Li2BaGeSTeSe2 (space group Cm) (on the lattice of Li2BaSiSTeSe2) was studied in TASK, where its calculated energy band gap equals 2.05 eV.

In experiments on unstrained TlInSe2 (TlSe type, I4/mcm), the smallest direct gap is 1.36 eV (single crystal, forbidden direct transition fit, optical absorption). Within HSE06@PBE, TlInSe2 (space group I4/mcm) (on the lattice of TlInTe2) is found to have a calculated energy band gap of 1.56 eV.

Within PBEsol+D3(BJ), C18H14O2S2 (space group P-1, no. 2) (at 1 GPa) is found to have a calculated energy band gap of 0.74 eV.

Within DFT-HSE06, As2 Bi3 Sb1 Y6 (space group C2/m, no. 12) is found to have a calculated energy band gap of 0.00 eV.

Within vdW-DF2, TiTa2W4 (space group C2/m) is found to have a calculated energy band gap of 0.00 eV.

Cu1 Ge1 Tm1 (space group P63mc, no. 186) (-2.4% uniaxial strain along [11-20]) was studied in DFT-HSE06, where its calculated energy band gap equals 0.00 eV.

Ge1 O4 W1 (space group Pnna, no. 52) was studied in TASK, where its calculated energy band gap equals 1.68 eV.

Within GW (G0W0 from PBE), HfGeO4 (space group I-4m2) (on the lattice of TiGeO4) is found to have a calculated energy band gap of 6.13 eV.

Cr1 H5 Ti1 (space group Immm, no. 71) was studied in DFT-HSE06, where its calculated energy band gap equals 0.00 eV.

Within DFT-HSE06, Al5 Ga1 Ni6 (space group Cmmm, no. 65) is found to have a calculated energy band gap of 0.00 eV.

Within PBEsol+DMFT, Cl6 Li1 Na2 Ti1 (space group P-3m1, no. 164) is found to have a calculated energy band gap of 1.07 eV.

Measurements on Ar (fcc, Fm-3m) at ambient pressure find a band gap of 14.19 eV. fcc Ar (at 1.5 GPa) was studied in sX-LDA, where its calculated energy band gap equals 9.87 eV.

ordered Mg0.5Hg0.5S0.25Se0.75 (space group R3m, no. 160) was studied in DFT (LDA) (remark: doubtful: the gap is so narrow that the bands may be crossed or inverted), where its calculated energy band gap equals 0.09 eV.

ordered In0.5Al0.5BAs2 (space group I-42m, no. 121) was studied in v2-sregTM, where its calculated energy band gap equals 0.47 eV.

Cu1 Ge1 La1 (space group P-6m2, no. 187) (+1.5% biaxial strain in the (0001) plane) was studied in DFT-HSE06, where its calculated energy band gap equals 0.00 eV.

Zr3Ru2Pt (space group P4/mmm) (+1% biaxial strain in the (001) plane) was studied in r2SCAN-L, where its calculated energy band gap equals 0.00 eV.

As measured, unstrained As2 S2 Se1 (amorphous) has an optical gap of 1.79 eV (298 K, photon energy where absorption coefficient is about 8 cm-1, optical transmission). Within PBEsol+D3, As2 S2 Se1 (space group R3m, no. 160) (+0.5% biaxial strain in the (0001) plane) is found to have a calculated energy band gap of 0.58 eV.

Co1 Ni2 Pt3 Si3 (space group Imm2, no. 44) (+0.5% uniaxial strain along [001]) was studied in HISS, where its calculated energy band gap equals 0.00 eV.

Within HSE06+D3(BJ), C14H22Cl2Cu2N4O2 (space group P-1) (at 4 GPa) is found to have a calculated energy band gap of 1.46 eV.

Ca1 Ga2 Rh3 (space group P6/mmm, no. 191) was studied in DFT-HSE06, where its calculated energy band gap equals 0.00 eV.

As measured, Bi2 Ge3 Te6 (R-3m) has a band gap of 0.24 eV (0 K). Bi2 Ge3 Te6 (space group R-3m, no. 166) was studied in optB88-vdW, where its calculated energy band gap equals 0.66 eV.

Nb1 Pt1 S6 Sn1 (space group P3m1, no. 156) (at 2 GPa) was studied in rev-vdW-DF2, where its calculated energy band gap equals 0.00 eV.

B2 N4 P1 Sc3 (space group I-4m2, no. 119) was studied in GW (G0W0 from HSE06), where its calculated energy band gap equals 1.47 eV.

Measurements on unstrained SrTiO3 (perovskite, I4/mcm) find a band gap of 3.22 eV (single crystal, 8 K, photoluminescence). antiferrodistortive SrTiO3 (+0.75% biaxial strain in the (110) plane) was studied in AK13, where its calculated energy band gap equals 2.33 eV.

Experimentally, BN (3-layer polytype, R3m) at ambient pressure has an optical gap of 5.95 eV (8 K, micro-photoluminescence). Within LDA (VWN), r-BN (space group R3m, no. 160) (at 4.5 GPa) is found to have a calculated energy band gap of 3.74 eV.

Within DFT-HSE06, Ca3GeO5 (space group P-43m) (-1.5% biaxial strain in the (001) plane, other dimensions held) is found to have a calculated energy band gap of 4.15 eV.

KRb3Li4Te4 (space group I4mm) (-1.5% biaxial strain in the (001) plane) was studied in DFT-PBEsol, where its calculated energy band gap equals 2.31 eV.

Within HSEsol, Cr2 Ge2 Sc1 (space group I4/mmm, no. 139) (-1.5% biaxial strain in the (001) plane) is found to have a calculated energy band gap of 0.00 eV.

Within PBEsol0, Hg1 Se2 Te4 Zn5 (space group P3m1, no. 156) is found to have a calculated energy band gap of 1.34 eV.

Within DFT-HSE06, Ir1 Mg1 Rh1 Zr1 (space group P-42m, no. 111) is found to have a calculated energy band gap of 0.00 eV.

Within WC, Y3AlN (space group Pm-3m) is found to have a calculated energy band gap of 0.00 eV.

Within HISS, ordered AlP0.625As0.375 (space group Amm2, no. 38) (Amm2 order with 38% unlike pairs) is found to have a calculated energy band gap of 2.41 eV.